Simulation summary

formula	symmetry	system	method	remark	result	expt.
Zr3Mn3Ge2Si	P-62m	-	DFT (PBE)	-	V/N 16.4 Å³ per atom	-
MoTe₂	-	2D slab	DFT (PBEsol)	-	average nearest-neighbour interatomic distance 2.709 Å; thickness t measured between outermost atomic centres 3.612 Å; length of lattice vector a 3.497 Å; ⟨d⟩ from the Te site to its 3 NNs 2.709 Å	-
YGa₂N₃	No. 71	-	HSE06 hybrid DFT	-	calculated band gap 2.11 eV	-
YSc₂InN₄	No. 8	-	DFT (PBE)	doubtful	average electron effective mass 0.42 mₑ	-
PtNiSi2	Pmc21	-1.2% uniaxial strain along [010]	DFT (PBEsol)	-	V/N 13.3 Å³ per atom	-
CuSnO₂	-	2D slab	DFT-LDA	doubtful	work function Φ 5.31 eV	-
InGaSTe₂	-	2D slab	DFT (PBEsol)	-	heat of formation -0.23 eV atom⁻¹	-
Al₂PAs	No. 115	-	DFT (PBEsol)	-	lowest zone-center optical phonon frequency (negative if imaginary) 114.0 cm⁻¹; ε∞ (isotropic average) 8.912; directionally averaged long-wavelength refractive index 2.985	-
SnGeBi₄Te₈	-	2D slab	DFT (PBE)	-	E_vac − E_VBM 5.00 eV	-
Ba₂ZrPbO₆	No. 123	+1% biaxial strain in the (110) plane	PET-OMat-S (machine-learned potential)	-	V/N 16.0 Å³ per atom	-
TaW₃Ag	No. 8	+1% uniaxial strain along [001]	EAM (force field)	-	V/N 17.0 Å³ per atom	-
SrAuBi	P63/mmc	-	DFT (PBE)	-	length of lattice vector a 4.898 Å; c 8.898 Å; D_calc 8.867 g/cm³; average nearest-neighbour interatomic distance 3.084 Å; shortest Bi–neighbor distance in the first coordination shell 2.828 Å; maximum first-shell bond length around bismuth 2.828 Å	a = 4.792, c = 8.674 Å (295 K, X-ray diffraction)